Simulation summary

Compound	Space group	Case	Functional	Remark	Result	observed
metaboric acid	#29	(010)-oriented surface	r²SCAN+rVV10	-	E_surf 0.6 J/m^2	-
ZrNbO3N	P21	-	r2SCAN	-	V/N 11 A^3/atom	-
Ag4MnO3S	#1	-	r²SCAN+rVV10	-	crystal density 7.04 g cm⁻³; energy relative to the most stable decomposition products 82 meV atom⁻¹; cohesive energy (E_coh) 3.96 eV/atom; D(E_F) 0.12 per eV per atom	-
BaHfTe2	#63	-	r2SCAN	the magnetic order is undecided	maximum local magnetic moment 0.14 μB; magnetic polarization J 0.02 T; magnitude of the spin polarization at the Fermi level 43 %	-
AgBiCd2S4	#65	-	r2SCAN	-	crystal density 6.55 g cm⁻³; cohesive energy (E_coh) 2.90 eV/atom; D(E_F) 0.061 per eV per atom	-
Ca5GeP2	#119	-	r2SCAN	-	formation energy per atom -1.0 eV/atom	-
rubidium ferrite	#46	-	r²SCAN+U	-	V/N 17 A^3/atom	RbFeO2 (Pbca): volume = 16.86 Å³/atom (298 K, diffraction)
W7Se10S12	#1	-	r²SCAN+rVV10	-	V/N 23 A^3/atom	-
pentacalcium trialuminate	#36	-	r2SCAN	-	formation energy per atom -3.3 eV/atom	-
In2WN4	#91	-	r2SCAN	-	crystal density 8.51 g cm⁻³; energy relative to the most stable decomposition products 165 meV atom⁻¹; cohesive energy (E_coh) 4.65 eV/atom	-
Ti2WO7	P21/c	no spin	r²SCAN+rVV10	-	calculated VBM–CBM gap 2.4 eV	-
La2RuN3	#71	-	r2SCAN	-	net magnetization 0.0 μ_B/atom	-
BaMnTaN3	#4	-	r2SCAN	-	net magnetization 0.0 μ_B/atom	-
bismuth(III) selenide	#167	-	r²SCAN+D4	-	calculated minimum direct energy gap 1.14 eV	Bi2Se3 (tetradymite type, R-3m): band gap = 0.28 eV
Cu2WS7	#8	-	r²SCAN+D4	-	bulk modulus 23 GPa	-
Nb2W3Mo4	#164	(11-22)-oriented surface	r2SCAN	-	E_vac − E_F 3.9 eV	-
Fe2AlSn	Fm-3m	-	r2SCAN	-	maximum local magnetic moment 2.06 μB; magnetic polarization J 0.00 T; magnitude of the spin polarization at the Fermi level 0.00 %; ferromagnetic stabilization energy relative to the lowest competing magnetic order -9 meV per magnetic atom	-
lanthanum fluoride	#223	-	r2SCAN	-	crystal density 6.55 g cm⁻³; energy relative to the most stable decomposition products 120 meV atom⁻¹; cohesive energy (E_coh) 6.03 eV/atom	LaF3 (P-3c1): density = 5.93 g/cm³, cohesive energy = 6.13 eV per atom (heats of formation)
Sr2MoOS3	#29	-	r2SCAN	-	maximum local magnetic moment 1.30 μB; magnetic polarization J 0.00 T; ferromagnetic stabilization energy relative to the lowest competing magnetic order -56 meV per magnetic atom	-
LaYCo2Ru2	#115	-	PBEsol	-	shear modulus G 22 GPa; modulus of elasticity in tension 63 GPa	-
MnTiIrO6	#102	-	r²SCAN+U	-	V/N 10 A^3/atom	-
MnPtO3	#161	-	r²SCAN+U	-	calculated VBM–CBM gap 0.8 eV	-
Sc2B3N5	#4	-	r2SCAN	-	formation energy per atom -1.6 eV/atom	-
Ba2MoN2	#12	-	r2SCAN	-	formation energy per atom -0.7 eV/atom	-
Ag3HgGaTe4	P-43m	-	r²SCAN+rVV10	-	V/N 29 A^3/atom	-
NaCu2TiTe3	#160	double counting: fixed, bands: r2scan, kelvin: 600	r²SCAN+DMFT at 600 K with a fixed double counting, paramagnetic	-	DMFT bandgap E_g in the PM phase 0.0 eV; largest long-time local moment (z component, paramagnetic DMFT) 1.20 μB; largest equal-time local moment along one axis in DMFT 1.78 μB	-
Al2NbVTe6	#156	-	r²SCAN+rVV10	-	V/N 29 A^3/atom	-
La2Fe3Sn5	#2	-	r2SCAN	-	formation energy per atom -0.4 eV/atom	-
Na3TbHfO5	#13	-	r2SCAN	-	formation energy per atom -2.9 eV/atom	-
MnCoAl2	#123	-	r2SCAN	-	shear modulus G 98 GPa; modulus of elasticity in tension 236 GPa	-
tantalum arsenide	#109	-	the RPA on formation and cohesion (on r²SCAN's orbitals)	-	E_coh (RPA) 6.08 eV/atom	-
BeSiO3	#148	-	r2SCAN	-	formation energy per atom -2.8 eV/atom	-